Computed values

With DFT (PBEsol), we obtain for a (100) film of TiSi (about 10 Å thick, with C for the outermost Si) a calculated band gap of 0.00 eV.
Calculations on a nanosheet of WSeTe (space group P6₃mc) (layer number N = 1) with HSE03 (remark: doubtful: the step to a band edge, which was taken from another method's bands, may not hold here) yield a calculated band gap of 1.66 eV.
Calculations on a (001)-oriented film of SrO (thickness t ≈ 13 Å) with DFT (PBEsol) yield a calculated band gap of 2.57 eV.
Calculations on BiGaBa₆O₂ (space group P4/mmm) with r2SCAN+rVV10 yield a calculated band gap of 0.00 eV.
With r2SCAN+rVV10, we obtain for NbVO₄(110) (space group I4₁md) (7.0 Å thick layer) a calculated band gap of 0.47 eV.
With WC, we obtain for wurtzite GaN(11-20) (space group P6₃mc) (8.0 Å thick layer) a calculated band gap of 1.79 eV. When bulk GaN (P63mc) is measured, the band gap is 3.39 eV (bulk).
With r2SCAN+rVV10, we obtain for α-Ga₂O₃(0001) (9.0 Å thick layer) a calculated band gap of 3.47 eV. Experiment gives bulk Ga2O3 (α, corundum, R-3c) a band gap of 5.1 eV.
Calculations on Bi₈NaKO₁₂I₂ (space group Immm) with r2SCAN meta-GGA yield a calculated band gap of 2.47 eV.
With DFT (PBE), we obtain for AlNbTiC (space group P6₃mc) a calculated band gap of 0.00 eV.
Calculations on the (100) surface of SnSiO4 (space group Pmn21) (7.4 Å film) with DFT-LDA yield a calculated band gap of 0.34 eV.
Calculations on a sheet of InSe (space group R3m) (2 layers) with PBE+D4 yield a calculated band gap of 1.05 eV. Measurements on InSe (gamma, layered, R3m) find an optical gap of 1.9 eV (few layers, 2 layers, photoluminescence).
With HSE06 hybrid DFT, we obtain for a nanosheet of Sc₂BiSbSe₂Te₄ a calculated band gap of 1.19 eV.
With DFT (PBEsol), we obtain for Al₂V₃TiC₂(11-20) (space group P3m1) (7.3 Å thick layer) a calculated band gap of 0.00 eV.
With HSE06@PBE, we obtain for Al₄In₆As₈SbP (space group P1) a calculated band gap of 1.14 eV.
With DFT (PBE), we obtain for Si₂COS(010) (space group Cc) (6.2 Å thick layer) a calculated band gap of 3.67 eV.
With HSE06@PBE, we obtain for Ba2ZrPbO6 (space group P4/mmm) a calculated band gap of 1.60 eV.
Calculations on a nanosheet of SiSe₂ with HSE06 hybrid DFT yield a calculated band gap of 3.70 eV.
Calculations on Mo₂Nb (space group P-3m1) with PW91 yield a calculated band gap of 0.00 eV.
With DFT (PBE), we obtain for TiHfO₄ (space group Pc) a calculated band gap of 2.89 eV. Measurements on TiHfO4 (orthorhombic, Pbcn) find an optical gap of 3.42 eV (film, annealed, indirect allowed transition, XPS Hf:Ti 0.38:0.62, optical absorption).
Calculations on PtSeTe (space group P3m1) with WC yield a calculated band gap of 0.00 eV.
Calculations on AlIn₂P₂As(010) (space group Cm) (8.2 Å thick layer) with PBE0@PBE yield a calculated band gap of 2.70 eV.
With r2SCAN meta-GGA, we obtain for RuZrCaSrO₆ (space group I-4) a calculated band gap of 0.00 eV.
Calculations on trirutile Ta₂MgO₆(001) (18.4 Å thick layer) with HSE06@PBE yield a calculated band gap of 4.68 eV. When Ta2MgO6 (P42/mnm) is measured, the optical gap is 4.28 eV (at an unstated temperature, from the absorption edge in transmission, on a single crystal).
With DFT (PBEsol), we obtain for CdMgB₄H₁₆ (space group Cmm2) a calculated band gap of 4.40 eV.